Simulation summary

Task: estimate the GGA-PBEsol result for Cu5Sb [C2/m].
Answer: bulk modulus 135 GPa

Task: estimate the HSE result for SrAlGaB2O7 [R3, rhombohedral] (+3% (0001) biaxial strain).
Answer: calculated smallest direct gap 5.966 eV, energy relative to the unstrained cell 14.95 meV/atom and mean in-plane stress, positive in tension 5.552 GPa

Q: What does HSE give for InAl5As3Sb3 [P3m1, trigonal]?
A: The lattice constant a is 4.241 Å, the lattice constant c is 20.80 Å, the density is 4.304 g/cm³, the mean distance to the nearest neighbour is 2.552 Å, the shortest distance from Sb to its first shell of neighbours is 2.627 Å and the longest distance from Sb to its first shell of neighbours is 2.666 Å.

Task: estimate the MACE-MPA-0 (machine-learned potential) result for YScAu2Ge2 [P3m1, trigonal].
Answer: lowest optical phonon at the zone centre (negative if imaginary) 69.38 cm⁻¹

Task: estimate the TM result for ordered TaSi1.5Ge0.5C2 [I-4m2, tetragonal] (remark: doubtful).
Answer: density of states within about 0.2 eV of the Fermi level 0.513 states/eV per atom

Task: estimate the mTASK result for Cs2AlBr5 [P4/mmm, tetragonal].
Answer: calculated band gap 5.1 eV

Q: What does r2SCAN+rVV10 give for FeB-type TiSi [Pnma, orthorhombic] (remark: doubtful: it includes the strain energy of another functional's geometry)?
A: The energy of formation is -0.8 eV/atom.
Experiment gives it a formation enthalpy of -145 kJ/mol (direct reaction calorimetry).

Q: What does GGA-PBEsol give for YCu2In [Fm-3m, cubic] (at the lattice parameters of HfCu2In)?
A: The electron-phonon coupling constant λ is 0.236 and the electrons' mean free path at 300 K is 12.84 nm.

Task: estimate the GGA-PBEsol result for V5Fe2Ru [Cmmm, orthorhombic].
Answer: density of states within about 0.4 eV of the Fermi level 1.056 states/eV per atom, spin polarisation near the Fermi level 17.04 %, highest zone-centre vibration of the computed cell 326.6 cm⁻¹, largest spin moment on one atom 0.458 μB and energy of mixing from V5Ru3 and V5Fe3 in the Cmmm structure 11.85 meV/atom

Task: estimate the LDA result for BaInBi [P3m1, trigonal].
Answer: hole mass (harmonic mean over directions) 0.235 m_e

Q: What does PET-OMat-S (machine-learned potential) give for ordered Cs2AuSb0.5As0.5 [Amm2, orthorhombic] (remark: without LO-TO splitting)?
A: The top optical phonon is 191 cm-1.

Task: estimate the N12 result for ordered NbAs0.125P0.875 [Cmm2, orthorhombic].
Answer: density of states within about 0.4 eV of the Fermi level 0.234 states/eV per atom

Q: What does CHGNet 0.3.0 (machine-learned potential) give for NiRhF6 [R-3, rhombohedral]?
A: The volume is 13 Å³/atom.

Q: What does PBEsol+D3 give for PH2F3 [Cmcm]?
A: The lowest optical phonon at the zone centre (negative if imaginary) is 19.56 cm⁻¹.

Task: estimate the OFR2 result for Bi2ScInO [P4/mmm, tetragonal].
Answer: volume 23 Å³/atom

Task: estimate the GGA-PBEsol result for SrYCuS3 [Cmcm].
Answer: hole mass (harmonic mean over directions) 0.572 m_e

Q: What does HISS give for Ga3AlBAs5 [R3m, rhombohedral] (at the lattice parameters of Ga3AlBP5)?
A: The calculated band gap is 1.4 eV.

Task: estimate the MACE-MPA-0 (machine-learned potential) result for ScTaP [P4/nmm, tetragonal] (remark: without LO-TO splitting).
Answer: top optical phonon 325 cm-1

Task: estimate the HSE result for In4NP2Sb [P-4m2, tetragonal].
Answer: calculated band gap 0.0 eV

Q: What does vdW-DF3-opt1 give for Hf2PtS4Se2 [P3m1, trigonal]?
A: The volume is 22 Å³/atom.

Task: estimate the GGA-PBEsol result for Na2TlPS4 [I-42m, tetragonal].
Answer: volume 24 Å³/atom

Q: What does r²SCAN give for antifluorite Li2Te (-1.5% (001) biaxial strain, out-of-plane dimension fixed)?
A: The lowest optical phonon at the zone centre (negative if imaginary) is 264.8 cm⁻¹, the mean electronic relative permittivity is 4.600, the long-wavelength refractive index (mean over directions) is 2.145 and the birefringence (extraordinary less ordinary index) is 0.007.

Task: estimate the TASK result for ordered Mg0.25Cd0.5Zn0.25S [P-42m, tetragonal].
Answer: hole mass (harmonic mean over directions) 0.570 m_e

Q: What does GGA-PBEsol give for Rb2NbSeCl5 [I4mm, tetragonal]?
A: The static permittivity is 10.

Task: estimate the PET-MAD-S 1.6 (machine-learned potential) result for Y2Zr3Zn2 [R3m].
Answer: elastic constant C44 20.89 GPa, Poisson's ratio (Hill average) 0.302, longitudinal speed of sound in a polycrystal 4.259 km/s, transverse speed of sound in a polycrystal 2.268 km/s and elastic Debye temperature 265.7 K

Task: estimate the WC result for InSn [P4/mmm, tetragonal].
Answer: resistivity times mean free path, ρλ (along c) 8.873 10⁻¹⁶ Ω m²

Task: estimate the OFR2 result for AlPOSe3 [P1, triclinic].
Answer: volume 23 Å³/atom

Q: What does HSE give for TiN (+1% (111) biaxial strain)?
A: The calculated band gap is 0.0 eV.
Measurements on unstrained TiN (rock-salt (B1), Fm-3m) find a band gap of 0 eV (a metal, no gap).

Task: estimate the HISS result for Cu2SnS3 [Cc] (-1% uniaxial strain along [001]).
Answer: calculated band gap 1.4 eV

Task: estimate the r²SCAN result for ordered Ac2Se1.5S0.5Te [Cm, monoclinic].
Answer: energy of formation -2.3 eV/atom

Task: estimate the TPSS result for MgPd2Cu [Fm-3m, cubic] (remark: doubtful: it includes the strain energy of another functional's geometry).
Answer: energy of formation -0.5 eV/atom

Task: estimate the HSE12s result for Y2VCu3 [R-3m, rhombohedral].
Answer: density of states within about 0.2 eV of the Fermi level 0.470 states/eV per atom, spin polarisation near the Fermi level -32.20 % and largest spin moment on one atom 3.033 μB